Simulation summary

At the HSE06@PBE level, a (110) slab of SnO₂ (I-42d) (10.3 Å thick film) shows a calculated energy gap of 3.15 eV. Experiment gives SnO2 (P42/mnm) a band gap of 3.7 eV (n-type). According to GGA-PBEsol, a (010) slab of ordered Sn₀.₅Si₀.₅O₂ (Cmmm) (13.0 Å thick film) has a calculated energy gap of 1.39 eV. According to LDA, a 2D form of PtSnS₄ (P2/m) (2 layers thick) has a calculated energy gap of 1.14 eV. According to r²SCAN+D4, a 2D form of Bi₂Sb₄Se₃Te₆ (C2/m) (1-layer) has a calculated energy gap of 0.97 eV. At the LDA level, a sheet of ZrTaSnSe5S shows a calculated energy gap of 0.00 eV. At the GGA-PBE level, a film with its surfaces parallel to the (001) planes of ordered W₀.₅Mo₀.₅ (thickness ≈ 10 Å, indexed as {211} in the underlying cubic cell, Ge substituted for the outermost W) shows a calculated energy gap of 0.00 eV. At the HSE06@PBE level, the (001) surface of SrTe2 (Pa-3) (11.9 Å film) shows a calculated energy gap of 2.25 eV. At the AM05 level, SnBiAuPt (P3m1) shows a calculated energy gap of 0.00 eV. At the rev-vdW-DF2 level, zinc-blende GaAs (F-43m) shows a calculated energy gap of 0.25 eV. When it is measured, the band gap is 1.42 eV (sphalerite, 298 K). According to GGA-PBEsol, Zr₂SrBaO₆ (I-42m) has a calculated energy gap of 3.54 eV. According to HSE06@PBE, a (010) slab of ordered Hf₀.₅Zr₀.₅O₂ (Pmmn) (7.1 Å thick film) has a calculated energy gap of 5.46 eV. According to r²SCAN, a (11-20) slab of NiTeSe (P3m1) (7.5 Å thick film) has a calculated energy gap of 0.00 eV. According to B3LYP, TiGeO₄ (Cmmm) has a calculated energy gap of 3.21 eV. According to r²SCAN, the (11-20) surface of MgCdZnO3 (P3m1) (9.4 Å film) has a calculated energy gap of 1.21 eV. According to GGA-PBEsol, a (110) slab of GaP (9.7 Å thick film) has a calculated energy gap of 0.95 eV. In experiments on bulk GaP (F-43m), the band gap is 2.26 eV (300 K). At the r²SCAN+D3(BJ) level, a sheet of GeAsSe (Pnna) (3 layers) shows a calculated energy gap of 2.06 eV. At the HSE06@PBE level, the (10-10) surface of AlInO3 (P63/mmc) (11.3 Å film) shows a calculated energy gap of 2.94 eV. According to GGA-PBEsol, the (100) surface of GaAl4Sb5 (Imm2) (8.7 Å film) has a calculated energy gap of 0.62 eV. Experimentally, Al0.8Ga0.2Sb (alloy, F-43m) has a band gap of 1.49 eV (300 K, cast ingot, p-type 8.6e17 to 2.8e18 cm-3, optical). According to rev-vdW-DF2, a sheet of WMoO6 (Amm2) (1 layer) (remark: doubtful: the gap is so narrow that the bands may be crossed or inverted) has a calculated energy gap of 0.03 eV. According to HSE03, a (100) slab of La₄N₂S₃ (Pnnm) (13.6 Å thick film) (remark: doubtful: the cells may differ in a second way, such as a distortion that only some of them made, so their differences needn't come from the stated change) has a calculated energy gap of 0.89 eV. At the HSE06@PBE level, a (11-20) slab of CuPt-ordered GaP₀.₅As₀.₅ (8.0 Å thick film) shows a calculated energy gap of 1.82 eV. Experimentally, bulk GaP0.5As0.5 (alloy, F-43m) has a band gap of 2.05 eV. According to HSE06@PBE, Ag₂CO₃ (P2₁/m) has a calculated energy gap of 1.82 eV. As measured, it has an optical gap of 2.36 eV (from a Tauc plot for an indirect gap, at an unstated temperature, by diffuse reflectance, on a powder). At the LAK level, Cu3Ni (Pm-3m) shows a calculated energy gap of 0.00 eV. Experiment gives Cu0.75Ni0.25 (alloy, Fm-3m) a band gap of 0 eV (metallic, no gap). According to HSE06@PBE, a 2D form of ordered MoSe₁.₂₅S₀.₇₅ (Cm) (1-layer) has a calculated energy gap of 1.99 eV.